Simulation summary

At the GGA-PBE level, CoMnFeS$_4$ [Imma] (remark: not the ground state) shows a density of 4.613 g/cm³, a mean distance to the nearest neighbour of 2.210 Å, a lattice constant a of 6.719 Å, a lattice constant b of 6.763 Å, a lattice constant c of 9.442 Å and a mean distance from the Fe site to its 4 nearest neighbours of 2.170 Å. At the GGA-PBE level, K$_2$Na$_2$OI$_2$ [I4/mmm] shows a calculated band gap of 1.3 eV. According to SCAN, Ni4N [P-43m] has a density of states within about 0.2 eV of the Fermi level of 0.872 states/eV per atom. According to LDA, Ca2CuSbO4 [P4/mmm, tetragonal] (at 5 GPa) has a density of states within about 0.2 eV of the Fermi level of 0.201 states/eV per atom. According to LDA, Mo$_3$Ni$_3$Ge$_2$Si [P$\bar{6}$] has a volume of 13 Å³ per atom. At the r²SCAN level, NaHZr$_2$O$_5$ [Cm] shows a hole mass (harmonic mean over directions) of 1.605 m_e. At the GGA-PBE level, Fe$_2$PtPd$_9$ [P4/mmm] (using the Fe$_2$PtNi$_9$ cell parameters) shows a net moment of 0.7 μB per atom. At the PBE+D3(BJ) level, kesterite copper zinc germanium selenide ((001) plane strained biaxially by -2.25%) (remark: doubtful: so small a gap may close between the k-points) shows a calculated band gap of 0.0 eV. Experimentally, unstrained Cu2ZnGeSe4 (I-4) has a band gap of 1.38 eV (powder, diffuse reflectance). At the GGA-PBE level, ordered Si$_{0.5}$Sn$_{0.5}$ [Pm$\bar{3}$m] (remark: doubtful: it includes the strain energy of another functional's geometry) shows an energy relative to the P3m1 structure of 370.3 meV/atom. According to SCAN, Nb$_2$CN [P4/mmm] ((001) plane strained biaxially by +1%) (remark: doubtful) has an energy relative to the unstrained cell of 4.597 meV/atom. According to r²SCAN, WHf$_2$SiO$_8$ [Pm] (under 1.5 GPa) has a longest distance from W to its first shell of neighbours of 2.080 Å and a change in volume of -0.579 %. According to PET-OMat-S (machine-learned potential), AuGaTe$_2$ [P$\bar{3}$m1] has a volume of 26 Å³ per atom.